{"compound": "AlTiBO₅", "space_group": "P-1", "method": "r2SCAN+U, harmonic", "⟨ω_ph⟩ (r2SCAN+U) [1/cm]": 517, "r2SCAN+U ZPE [meV atom⁻¹]": 96.1, "ω_max (r2SCAN+U) [1/cm]": 1090}
{"compound": "Lu2W3O12", "space_group": "Pm", "method": "r²SCAN", "modulus of rigidity (G) [GPa]": 10, "Young modulus [GPa]": 25}
{"compound": "La₄InS₃", "space_group": "Pm-3m", "method": "GGA-PBEsol", "ρ [g/cm³]": 5.92, "total DOS at the Fermi energy [per eV per atom]": 0.31}
{"compound": "WMoS₄", "space_group": "P-3m1", "method": "r2SCAN+rVV10", "theoretical bandgap energy [eV]": 1.0, "experiment": "WMoS4 (alloy, P63/mmc): band gap = 1.4 eV (photoluminescence at ambient conditions)"}
{"compound": "LiPdSn", "space_group": "P63/mmc", "method": "r²SCAN", "net magnetization [μB/atom]": 0.0}
{"compound": "MgTa2O6", "space_group": "P42/mnm", "method": "r²SCAN", "modulus of rigidity (G) [GPa]": 102, "Young modulus [GPa]": 260}
{"compound": "RhSiSe", "space_group": "Pbca", "method": "r2SCAN+rVV10", "cell volume per atom [A^3/atom]": 17}
{"compound": "InGa₂Se₄", "space_group": "P-3m1", "method": "r2SCAN+rVV10", "ρ [g/cm³]": 5.33, "ΔE vs. competing phases [meV atom⁻¹]": 30, "atomisation energy per atom [eV per atom]": 3.43}
{"compound": "ZnSb₂", "space_group": "P2₁/c", "system": "temperature: 300", "method": "r2SCAN+rVV10", "lattice thermal conductivity along the most conductive direction at 300 K (BTE, r2SCAN) [W/m·K]": 8.73, "isotope-pure κ_ph at T = 300 K, averaged over directions (BTE, r2SCAN) [W/m·K]": 6.70, "four-phonon contribution to the total scattering rate of heat-carrying phonons at 300 K (BTE, r2SCAN) [%]": 12.0, "r2SCAN BTE mean free path Λ_50 at 50% thermal conductivity accumulation at 300 K [nm]": 140.4, "lattice thermal conductivity κ_a at 300 K from r2SCAN BTE calculations [W/m·K]": 5.73, "lattice thermal conductivity along the b axis at 300 K (BTE, r2SCAN) [W/m·K]": 5.64}
{"compound": "Lu₂Sn₂O₇", "space_group": "P4₁2₁2", "method": "a calculation of effective masses (r2SCAN on HSE06's structure, without spin-orbit coupling)", "electron density-of-states effective mass [m0]": 0.40, "density of states effective mass of holes m_dh [m0]": 10.57, "average effective mass of holes [m0]": 11.02, "minimum energy separation to the next conduction band for states near the CBM [eV]": 1.25, "minimum directional electron effective mass [m0]": 0.36, "heaviest principal electron mass [m0]": 0.43}
{"compound": "Ti₅Sn₃O₁₆", "space_group": "P-4m2", "method": "r2SCAN+U", "theoretical bandgap energy [eV]": 2.5}
{"compound": "Cs₄CuTa₃F₂₂", "space_group": "P-1", "method": "HSE", "theoretical bandgap energy [eV]": 4.3}
{"compound": "L12 Ni₃Ge", "space_group": "Pm-3m", "system": "spin-orbit: if heavy", "method": "r²SCAN", "r2SCAN resistivity of a square wire of width 8 nm at 300 K, including any spin-orbit correction [μΩ cm]": 66.5}
{"compound": "Co8Ir", "space_group": "I4/mmm", "method": "r²SCAN", "theoretical bandgap energy [eV]": 0.0}
{"compound": "Ni₃ZnGaGe", "space_group": "P-6m2", "system": "spin-orbit: if heavy", "method": "phonons alone in r2SCAN, at 300 K", "intrinsic (phonon-limited) resistivity ρ_e-ph at T = 300 K (r²SCAN plus SOC correction, if any) [μΩ cm]": 8.97, "r2SCAN electron mean free path at 300 K, including any spin-orbit correction [nm]": 11.6}
{"compound": "Cs₄CuCdSnAs", "space_group": "Pmma", "method": "r²SCAN", "ρ [g/cm³]": 4.54, "ΔE vs. competing phases [meV atom⁻¹]": 35, "atomisation energy per atom [eV per atom]": 2.06}
{"compound": "Ta₂CN", "space_group": "P6₃/mmc", "system": "(10-10) surface", "method": "r²SCAN", "surface energy per unit area [J/m²]": 2.6}
{"compound": "CaNd₃Te₄", "space_group": "Cmmm", "system": "(100) surface", "method": "r²SCAN", "surface energy per unit area [J/m²]": 0.4}
{"compound": "Pt₂HgSb", "space_group": "Pbcm", "system": "(010) surface", "method": "r²SCAN", "electron work function [eV]": 4.6}
{"compound": "Ba5PdHf4O14", "space_group": "P4/m", "method": "r2SCAN+rVV10", "compression modulus [GPa]": 164}
{"compound": "orthorhombic Bi₄Ti₃O₁₂", "space_group": "Aea2", "system": "(117) surface", "method": "r²SCAN", "surface energy per unit area [J/m²]": 0.9}
{"compound": "SrCaO₂", "space_group": "R-3m", "method": "HSE", "theoretical minimum vertical gap between the valence and conduction bands [eV]": 5.19}
{"compound": "Pd₂SeI₂", "space_group": "P4₁2₁2", "method": "r²SCAN", "ΔE vs. competing phases [meV atom⁻¹]": 28}
{"compound": "BeGe₂O₅", "space_group": "Pnnm", "method": "r²SCAN", "compression modulus [GPa]": 174}
{"compound": "Sr₇Bi₃O₂", "space_group": "I4/mmm", "system": "(001) surface", "method": "r2SCAN+rVV10", "surface energy per unit area [J/m²]": 0.5}
{"compound": "CrTaO₄", "space_group": "P2/m", "method": "r2SCAN+U", "compression modulus [GPa]": 151, "experiment": "CrTaO4 (alloy, P42/mnm): bulk modulus = 181 GPa"}
{"compound": "sulvanite-type Cu₃TaS₄", "space_group": "P-43m", "method": "r²SCAN", "enthalpy of formation [eV per atom]": -0.7}
{"compound": "Co₃BeSi₄", "space_group": "R-3m", "method": "r2SCAN with the coupling to phonons", "Sommerfeld constant γ from r2SCAN [mJ/(mol K²)]": 11.31}
{"compound": "CaScGaO₄", "space_group": "Pnma", "system": "wavelength: 193, thickness: 2000, diameter: 80, bias: 5, gap: HSE06, bands: semilocal", "method": "a photodiode's simulation (drift-diffusion, with HSE06's gap and AMSET on r2SCAN's bands)", "PD bandwidth [GHz]": 2.31, "quantum efficiency under 193 nm illumination [%]": 100, "bandwidth × quantum efficiency [GHz]": 2.31, "saturation photocurrent per unit area [A/cm²]": 346.5}
{"compound": "NaAgCu₂O₄", "space_group": "C2/m", "method": "HSE", "cell volume per atom [A^3/atom]": 12}
{"compound": "W₃Al", "space_group": "Fm-3m", "system": "(110) surface", "method": "r²SCAN", "electron work function [eV]": 4.8}
{"compound": "Bi₂NiTiO₆", "space_group": "R3", "method": "r2SCAN+U", "cell volume per atom [A^3/atom]": 12}